Calculated properties

GGA-PBEsol gives Sc3Te4 (C2/m, monoclinic) (remark: without LO-TO splitting) an ω_max(Γ) of 269 cm-1.

PET-OMat-S (machine-learned potential) gives a neutral As vacancy (next to 4 In) in In4GaAs5 (I-4) (40-atom cell, from the pure elements) a ΔE_f of 2.11 eV.

r²SCAN gives the RbCuO2(100) surface (Cmcm, orthorhombic) (slab thickness = 12.1 Å) a valence band maximum below the vacuum level of 3.71 eV.

rev-vdW-DF2 gives the Mg3Pd2In(110) surface (P4/mmm, tetragonal) (slab thickness = 6.6 Å) (remark: doubtful: it includes the strain energy of another functional's geometry) a surface energy per unit area of 1.00 J m-2.

PET-OMAD-S (machine-learned potential) predicts that the Zr3NbAl2C2(11-20) surface (P3m1, trigonal) (slab thickness = 4.8 Å) has a surface energy per unit area of 2.27 J m-2.

r²SCAN predicts that neutral interstitial O in Zr5CSb3 (P63/mcm, hexagonal) (supercell size: 36 atoms, reference: pure elements) has a ΔE_f of -2.40 eV.

PET-OMAD-S (machine-learned potential) predicts that Ga5Sb2AsSe3 (Pmm2, orthorhombic) has a transverse elastic wave velocity in the polycrystal of 1.944 km/s and a Debye temperature from elastic constants of 215.7 K.

PBEsol+DMFT gives Sb at the Mn position in ScMnF5 (C2/c, monoclinic) (1 of 4 replaced) a maximum long-time d-shell magnetic moment in the paramagnetic phase of 4.922 μ_B and a largest instantaneous d-shell moment m_inst of 4.930 μ_B.

PET-OMat-S (machine-learned potential) predicts that the (11-20) surface of RuRhCoAl (P3m1) (5.4 Å film) has a surface energy per unit area of 2.13 J m-2.

LDA gives a neutral Ga-on-Ir antisite in ZrIrGa2 (Cmcm) (32-atom cell, from the pure elements) (remark: doubtful: it includes the strain energy of another functional's geometry) a ΔE_f of 0.70 eV.

r²SCAN gives S at the As position in In4P2AsSb (I-42m, tetragonal) (1 of 4 replaced) a substitution energy of 0.12 eV.

GGA-PBEsol gives the Mg4ScRh5(110) surface (P4/mmm, tetragonal) (slab thickness = 6.6 Å) a surface energy per unit area of 1.81 J m-2.

r²SCAN gives Sc at the Ta position (4-fold site) in Ta3Si (P1, triclinic) (1 of 24 replaced) a density of states within about 0.4 eV of the Fermi energy of 0.606 states/eV per atom.

rev-vdW-DF2 predicts that Sb at the Mg position (site 1 of 3) in Mg3MoO6 (R3, rhombohedral) (1 of 21 replaced) (remark: doubtful: it includes the strain energy of another functional's geometry) has a substitution energy of 5.35 eV.

GGA-PBEsol predicts that BaAu2O2 (I41/amd, tetragonal) has a calculated widest band gap in the vicinity of the Fermi level of 1.435 eV and a calculated HOMO-LUMO gap of 1.435 eV.

r2SCAN+SOC gives CsRbCd2As2 (P4mm, tetragonal) a V/N of 31.0 A^3/atom.

r²SCAN predicts that a neutral Rh vacancy (site 1 of 2) in Rh3Cu (I4/mmm) (32-atom cell, Cu-rich) has a ΔE_f of 2.32 eV.

LDA predicts that the Co2Ga2Sn(0001) surface (P-3m1, trigonal) (slab thickness = 14.6 Å) has a density of states within about 0.2 eV of the Fermi energy of 0.755 states/eV per atom.

r2SCAN+rVV10 gives the neutral In vacancy in Ta3InB2 (P63/mmc, hexagonal) (supercell of 36 atoms) a density of states within about 0.4 eV of the Fermi energy of 0.387 states/eV per atom.

GGA-PBEsol gives a neutral vanadium-on-W antisite defect (8-fold site) in Ti2V2W3 (R-3m, rhombohedral) (supercell of 28 atoms) a density of states within about 0.4 eV of the Fermi energy of 1.359 states/eV per atom.

MACE-MPA-0 (machine-learned potential) predicts that CsO3 (P21/c) has a V/N of 23.3 A^3/atom.

SevenNet-l3i5 (machine-learned potential) gives Rh2CoAl (Fm-3m, cubic) a VRH shear modulus G of 45.68 GPa, an isotropic Young's modulus in the Voigt–Reuss–Hill (VRH) scheme of 127.8 GPa, a C11 of 223.0 GPa, a C12 of 204.0 GPa, a C44 of 110.8 GPa and a ν_H of 0.399.

GGA-PBEsol predicts that a (110)-cut slab of Zr2NbAg (approximately 7 Å thick, with Li on the outermost Ag sites) has an average distance from each atom to its closest neighbor of 2.839 Å, a height difference Δz between the highest and lowest atoms of 5.274 Å and a distance from a substituent to the closest unsubstituted atom of the slab of 3.060 Å.

GGA-PBEsol gives Ta substituting for Sc in ScNi2In (Fm-3m) (1 in 8) a density of states within about 0.4 eV of the Fermi energy of 0.668 states/eV per atom.

r²SCAN predicts that langasite-type Ca3Ga3Si2TaO14 has an a of 8.105 Å and a c of 4.978 Å. Experiment gives it a = 8.11, c = 4.983 Å (single crystal, single-crystal X-ray diffraction).

r²SCAN gives the Ta3Pd(100) surface (Cmmm, orthorhombic) (slab thickness = 8.6 Å) a WF of 4.01 eV.

GGA-PBEsol predicts that Ru4Co3NiAl8 (I4/mmm, tetragonal) has a density of states within about 0.4 eV of the Fermi energy of 0.574 states/eV per atom and a RuCoAl2–RuNiAl2 mixing energy (P4/mmm endmembers as reference) of -5.603 meV atom⁻¹.

r2SCAN+rVV10 predicts that La3Pd2NiSn3 (P-62m, hexagonal) has a V/N of 23.1 A^3/atom.

r²SCAN predicts that the BaCuSi(100) surface (P4/nmm, tetragonal) (slab thickness = 10.4 Å) has an average distance from each atom to its closest neighbor of 2.628 Å, a slab thickness d between the centres of the outermost atoms of 8.618 Å and a smallest interatomic separation of 2.261 Å.

r²SCAN predicts that Ir substituting for Al in Co2AlSi2 (P-3m1) (1 in 6) has an a of 3.916 Å, a c of 4.585 Å, an average distance from the dopant site to its 6 nearest neighbors of 2.475 Å and a relative variation of the volume per atom of 1.207 %.

r2SCAN+SOC predicts that PdPt5Ge3 (Amm2, orthorhombic) (remark: doubtful: the cell and its end members may not have kept one structure) has a Pt2Ge–Pd2Ge mixing energy (P-62m endmembers as reference) of -23.14 meV atom⁻¹.

HISS predicts that the Mo5Pt4(110) surface (I4/mmm, tetragonal) (slab thickness = 5.9 Å) has a density of states within about 0.2 eV of the Fermi energy of 0.565 states/eV per atom.